Calculated properties

Formula; Space group; Case; Functional; Remark; Result; expt.
GeSb2S4; I-4m2; -; PW91; -; softest optical mode frequency at q = 0 (negative if unstable) -163.6 cm⁻¹; -
ScAlO3; R3; R3-type order, 62% pairs of dissimilar atoms; PBEsol; -; total energy minus that of the R32 configuration in which 75% of pairs are unlike -3.514 meV/atom; -
GdSeS; P4/nmm; [100]–[001] shear strain: +2.25%; PBE; doubtful; "density of states within about 0.2 eV of the Fermi energy 0.350 states/eV per atom; near-E_F spin polarization -50.59 %"; -
Ga3AlP2Sb2; Pmm2; -; PBE; -; "mass density 4.464 g/cm³; mean NN distance 2.494 angstrom; length of lattice vector a 4.137 angstrom; b-axis length 4.141 angstrom; unit-cell edge length c 11.76 angstrom; mean P-site bond distance (CN = 4) 2.450 angstrom"; -
CoNiGe4; R-3m; uniaxial strain ∥ [0001]: +1%; PBEsol; -; "length of lattice vector a 3.959 angstrom; unit-cell edge length c 19.68 angstrom; mass density 7.611 g/cm³; mean NN distance 2.423 angstrom; minimum first-shell distance around Ni 2.443 angstrom; longest Ni bond length in the first coordination shell 2.482 angstrom"; -
WC-type NbN; -; +1% strain along [0001], no Poisson relaxation; r²SCAN; -; softest optical mode frequency at q = 0 (negative if unstable) 510.8 cm⁻¹; -
NaVO2; C2/m; -; AM05; -; "density of states within about 0.4 eV of the Fermi energy 0.593 states/eV per atom; maximum local spin moment 1.555 μ_B"; ordered moment 0.98 μB (powder, for V)
La2YLuO6; Pm; uniaxial strain ∥ [001]: -2%; PBE; -; "length of lattice vector a 6.104 angstrom; b-axis length 3.925 angstrom; unit-cell edge length c 6.326 angstrom; mass density 7.000 g/cm³; mean NN distance 2.263 angstrom; minimum first-shell distance around La 2.332 angstrom"; -
Mn3Fe3Ga2; Amm2; -1.5% (010) biaxial strain; PBEsol; doubtful; magnetization M 1.4 Bohr magnetons per atom; -
MgScAlO4; R3m; -; PET-OMAD-S (machine-learned potential); -; softest optical mode frequency at q = 0 (negative if unstable) 137.5 cm⁻¹; -
TiZrS4; P-3m1; -; SevenNet-l3i5+D3(BJ) (machine-learned potential); -; V/N 20 Å³ per atom; -
In4GaPAs4; R3m; uniaxial strain ∥ [0001]: -2.4%; PBEsol; -; "total energy per atom referenced to zero strain 4.761 meV/atom; applied uniaxial stress (σ > 0 for tension) -2.351 GPa"; -
Sb8Te3Se9; Pm; -; PBE+D3(BJ); doubtful; electron effective mass 0.14 mₑ; -
HfSnTi2O8; P2; -; PBEsol; without LO-TO splitting; top zone-centre optical mode 799 cm⁻¹; -
AgSbCl4; P3m1; -; LDA; without LO-TO splitting; top zone-centre optical mode 299 cm⁻¹; -
CsCuCl3; C222_1; -; PBEsol; -; "mass density 3.905 g/cm³; mean NN distance 2.486 angstrom; length of lattice vector a 7.234 angstrom; b-axis length 12.00 angstrom; unit-cell edge length c 11.86 angstrom; avg. 1NN shell distance (Cl site) 2.275 angstrom"; -
ZrNbCN; P4/mmm; +1% biaxial strain in the (001) plane, other dimensions held; r2SCAN+rVV10; -; calculated bandgap energy 0.0 eV; -
zinc-blende CdSe; F-43m; -; PBE; -; V/N 30 Å³ per atom; CdSe (P63mc): volume 28.05 Å³/atom (diffraction)
TlCaF3; Pm-3m; on the lattice of CsCaF3; r²SCAN; -; "ν_VRH 0.276; speed of sound (longitudinal, polycrystalline) 3.789 km s⁻¹; speed of sound (shear waves, polycrystal) 2.108 km s⁻¹; Debye temperature from elastic constants 264.0 K"; -
Hf3TiO8; Immm; +1.5% (001) biaxial strain; PBEsol; doubtful; total energy per atom referenced to zero strain 9.334 meV/atom; -
Ti4Pt3NiGe4; R3m; -; MACE-MPA-0 (machine-learned potential); -; formation enthalpy -0.8 eV atom⁻¹; -
Ti3VO8; Cm; -3% biaxial strain in the (001) plane; rev-vdW-DF2+U; -; maximum local spin moment 0.990 μ_B; -
Fe2CoPt2; I4mm; -; revTPSS; -; "density of states within about 0.2 eV of the Fermi energy 0.681 states/eV per atom; near-E_F spin polarization -38.94 %; maximum local spin moment 2.787 μ_B"; -
CuS; P42/mmc; -; PBE+D4; -; V/N 18 Å³ per atom; CuS (P63/mmc): volume 17.01 Å³/atom (diffraction)
Pb2ZrSnO6; I4/m; -; PBE; -; calculated bandgap energy 2.3 eV; -
B6N5P; R32; -; GLLB-SC; -; reciprocal of the direction-averaged inverse hole effective mass 0.561 mₑ; -
Ga6AlN7; C2/m; +0.5% (100) biaxial strain; PBE; doubtful; reciprocal of the direction-averaged inverse hole effective mass 0.832 mₑ; -
CoNi3Ge2Si2; Pm; +1% uniaxial strain along [001]; r²SCAN; -; "length of lattice vector a 5.283 angstrom; b-axis length 3.250 angstrom; unit-cell edge length c 5.820 angstrom; mass density 7.252 g/cm³; mean NN distance 2.293 angstrom; minimum first-shell distance around Co 2.240 angstrom"; -
RbNaO; P4/nmm; P = 1.5 GPa; WC; -; calculated bandgap energy 1.1 eV; -
Pt2CuAl6; I4/mmm; +1.5% (001) biaxial strain; EAM (force field); -; softest optical mode frequency at q = 0 (negative if unstable) -43.24 cm⁻¹; -
GaAlPBi; Pmm2; -; PET-OMat-S (machine-learned potential); -; bulk modulus B_0 53 GPa; -
Ta2Nb2CN3; P-6m2; +1.6% (0001) biaxial strain; SCAN; -; calculated bandgap energy 0.0 eV; -